DFT results

formula & space group & case & functional & calculated electronic band gap [eV] & experimental value \\
\hline
NiC$_4$N$_2$H$_8$O$_4$ & C2/m, #12 & freestanding sheet, 2 monolayers & HSE06 & 3.84 & - \\
Co$_6$Ga$_5$Al & Cmmm, #65 & - & r²SCAN & 0.00 & - \\
Au$_3$SnBi$_3$ & R$\bar{3}$, #148 & - & HSE06 & 0.00 & - \\
LaAl & Cmcm, #63 & - & HSE12s & 0.00 & band gap = 0 eV (a metal, no gap) \\